Computed values

formula & space group & system & functional & result & experimental value \\
\hline
KBaI3 & Pnma & - & r²SCAN & crystal density 3.714 g/cm^3; average nearest-neighbor distance 3.452 Å; a-axis length 9.321 Å; cell length b 12.62 Å; length of lattice vector c 8.470 Å; shortest Ba nearest-neighbor distance 3.411 Å & - \\
Mn3InC & No. 221 & - & PBEsol & crystal density 8.419 g/cm^3; average nearest-neighbor distance 2.090 Å; a-axis length 3.860 Å; mean distance d_avg of the 2 nearest atoms from the Mn site 1.930 Å & a = 3.997 Å (room-temperature powder XRD) \\
Ga2InAlSb4 & No. 156 & - & PBEsol & crystal density 5.269 g/cm^3; average nearest-neighbor distance 2.678 Å; a-axis length 4.394 Å; length of lattice vector c 14.48 Å; mean distance d_avg of the 4 nearest atoms from the Sb site 2.700 Å & - \\
SnGe2O6 & No. 5 & - & PBEsol & crystal density 4.520 g/cm^3; average nearest-neighbor distance 1.775 Å; a-axis length 9.151 Å; cell length b 4.929 Å; length of lattice vector c 5.864 Å; angle between the a and c axes of the conventional cell 90.14 deg & - \\
Zn6As3P & No. 166 & - & PBEsol & crystal density 5.560 g/cm^3; average nearest-neighbor distance 2.464 Å; a-axis length 8.117 Å; length of lattice vector c 10.18 Å; mean distance d_avg of the 4 nearest atoms from the Zn site 2.506 Å & - \\
ScAlGa2N4 & No. 160 & - & PBE & crystal density 5.626 g/cm^3; average nearest-neighbor distance 2.126 Å; a-axis length 3.041 Å; length of lattice vector c 29.55 Å; mean distance d_avg of the 6 nearest atoms from the Al site 2.094 Å & - \\
tin(IV) oxide & No. 137 & - & PBEsol & crystal density 7.319 g/cm^3; average nearest-neighbor distance 2.033 Å; a-axis length 3.558 Å; length of lattice vector c 5.403 Å; mean distance d_avg of the 4 nearest atoms from the Sn site 2.033 Å & SnO2 (rutile, P42/mnm): density = 6.994 g/cm³ \\
Heusler MnRh2Ge & Fm-3m & - & PBE & crystal density 9.877 g/cm^3; average nearest-neighbor distance 2.631 Å; a-axis length 6.075 Å; mean distance d_avg of the 8 nearest atoms from the Rh site 2.631 Å & a = 5.993 Å (L21, 298 K) \\
Zn2HfGeO6 & R3 & - & PBEsol & crystal density 7.572 g/cm^3; average nearest-neighbor distance 1.936 Å; a-axis length 5.138 Å; length of lattice vector c 13.75 Å; mean distance d_avg of the 6 nearest atoms from the Ge site 1.911 Å & - \\
Be3CoO4 & No. 121 & - & r²SCAN & crystal density 3.919 g/cm^3; average nearest-neighbor distance 1.694 Å; a-axis length 4.027 Å; length of lattice vector c 7.835 Å; mean distance d_avg of the 4 nearest atoms from the Co site 1.921 Å & - \\
RuGe & No. 62 & - & r²SCAN & crystal density 9.795 g/cm^3; average nearest-neighbor distance 2.496 Å; a-axis length 5.930 Å; cell length b 3.074 Å; length of lattice vector c 6.461 Å; mean distance d_avg of the 10 nearest atoms from the Ru site 2.716 Å & - \\
B2 SiRu & - & (001)-plane biaxial strain: -0.8% & PBEsol & crystal density 8.811 g/cm^3; average nearest-neighbor distance 2.510 Å; shortest Ru nearest-neighbour distance 2.510 Å; longest Ru–neighbour distance in the first coordination sphere 2.510 Å; lattice strain Δd/d_0 of the (001) planes 0.473 % & unstrained SiRu (β, B2, Pm-3m): density = 8.5 g/cm³ \\
Al2PSb & No. 160 & - & PBE & crystal density 3.395 g/cm^3; average nearest-neighbor distance 2.468 Å; a-axis length 4.142 Å; length of lattice vector c 20.41 Å; mean distance d_avg of the 4 nearest atoms from the Sb site 2.629 Å & - \\
HgSiSb2 & No. 123 & - & PBEsol & crystal density 8.368 g/cm^3; average nearest-neighbor distance 3.030 Å; a-axis length 3.470 Å; length of lattice vector c 7.783 Å; mean distance d_avg of the 8 nearest atoms from the Hg site 3.376 Å & - \\
Na2PdAs2 & No. 63 & - & PBE & crystal density 4.301 g/cm^3; average nearest-neighbor distance 2.723 Å; a-axis length 5.982 Å; cell length b 13.56 Å; length of lattice vector c 5.755 Å; average distance from the Na site to the atoms in its nearest-neighbour shell 3.401 Å & - \\
CuZnO2 & P3m1 & at 12 GPa & PBEsol & crystal density 6.251 g/cm^3; average nearest-neighbor distance 1.896 Å; shortest Cu nearest-neighbor distance 1.889 Å & - \\
ReWS4 & No. 187 & - & PBE+D3(BJ) & crystal density 8.038 g/cm^3; average nearest-neighbor distance 2.402 Å; a-axis length 3.148 Å; length of lattice vector c 12.00 Å; mean distance d_avg of the 6 nearest atoms from the Re site 2.397 Å & - \\
ScB3N4 & No. 215 & - & PBEsol & crystal density 3.584 g/cm^3; average nearest-neighbor distance 1.688 Å; a-axis length 3.954 Å; mean distance d_avg of the 4 nearest atoms from the Sc site 1.920 Å & - \\
Ga2YB3N6 & No. 156 & - & PBE & crystal density 4.963 g/cm^3; average nearest-neighbor distance 1.717 Å; a-axis length 2.970 Å; length of lattice vector c 15.11 Å; mean distance d_avg of the 3 nearest atoms from the Y site 2.093 Å & - \\
RbLiTa2O6 & R3m & - & PBEsol & crystal density 7.166 g/cm^3; average nearest-neighbor distance 2.025 Å; a-axis length 5.616 Å; length of lattice vector c 14.00 Å; mean distance d_avg of the 12 nearest atoms from the Rb site 2.828 Å & - \\
WSeTe & No. 164 & ordered, space group P-3m1, 10% unlike pairs & PBE+D3(BJ) & crystal density 9.879 g/cm^3; average nearest-neighbor distance 2.601 Å & - \\
Al2PAs & No. 156 & - & LDA & crystal density 3.138 g/cm^3; average nearest-neighbor distance 2.381 Å; a-axis length 3.910 Å; length of lattice vector c 19.16 Å; mean distance d_avg of the 4 nearest atoms from the Al site 2.395 Å & - \\
hafnium(IV) sulfide & No. 194 & - & rev-vdW-DF2 & crystal density 6.136 g/cm^3; average nearest-neighbor distance 2.562 Å; a-axis length 3.514 Å; length of lattice vector c 12.28 Å; mean distance d_avg of the 3 nearest atoms from the S site 2.562 Å & HfS2 (hexagonal, P-3m1): density = 6.03 g/cm³ (theoretical density) \\
sulvanite copper niobium sulfide & No. 215 & +2% [001] uniaxial strain & PBEsol & crystal density 4.196 g/cm^3; average nearest-neighbor distance 2.320 Å; shortest S nearest-neighbour distance 2.305 Å; longest S–neighbour distance in the first coordination sphere 2.353 Å; mean transverse normal strain -0.236 % & - \\
Ga2InSb3 & P3m1 & - & PBEsol & crystal density 5.633 g/cm^3; average nearest-neighbor distance 2.671 Å; a-axis length 4.412 Å; length of lattice vector c 10.84 Å; mean distance d_avg of the 4 nearest atoms from the In site 2.769 Å & - \\
ZrSiGeO6 & P2 & - & LDA & crystal density 2.959 g/cm^3; average nearest-neighbor distance 1.689 Å; a-axis length 5.289 Å; cell length b 6.101 Å; length of lattice vector c 5.622 Å; angle between the a and c axes of the conventional cell 117.0 deg & - \\
SnReS4 & No. 187 & - & PBE+D3(BJ) & crystal density 6.106 g/cm^3; average nearest-neighbor distance 2.494 Å; a-axis length 3.415 Å; length of lattice vector c 11.66 Å; mean distance d_avg of the 6 nearest atoms from the Sn site 2.566 Å & - \\
NiAs-type PtPb & - & - & r²SCAN & crystal density 14.91 g/cm^3; average nearest-neighbor distance 2.808 Å; a-axis length 4.327 Å; length of lattice vector c 5.524 Å; mean distance d_avg of the 6 nearest atoms from the Pb site 2.855 Å & a = 4.258, c = 5.467 Å (anti-NiAs type, 298 K) \\
Ca2OCl2 & Cmmm & - & r²SCAN & crystal density 2.666 g/cm^3; average nearest-neighbor distance 2.559 Å; a-axis length 5.103 Å; cell length b 12.37 Å; length of lattice vector c 3.298 Å; mean distance d_avg of the 2 nearest atoms from the Ca site 2.264 Å & - \\
Ba2ZrHfO6 & No. 123 & - & PBE & crystal density 7.109 g/cm^3; average nearest-neighbor distance 2.277 Å; a-axis length 4.213 Å; length of lattice vector c 8.427 Å; mean distance d_avg of the 6 nearest atoms from the Hf site 2.103 Å & - \\
NbIrCoNi & No. 47 & - & PBEsol & crystal density 13.07 g/cm^3; average nearest-neighbor distance 2.602 Å; a-axis length 3.667 Å; cell length b 3.691 Å; length of lattice vector c 3.779 Å; mean distance d_avg of the 12 nearest atoms from the Ir site 2.625 Å & - \\
zinc orthosilicate & No. 122 & - & PBEsol & crystal density 4.648 g/cm^3; average nearest-neighbor distance 1.737 Å; a-axis length 7.034 Å; length of lattice vector c 6.437 Å; shortest Zn nearest-neighbor distance 1.960 Å & a = 7.007, c = 6.464 Å (diffraction structure refinement); Zn2SiO4 (willemite, R-3): density = 3.9 g/cm³ \\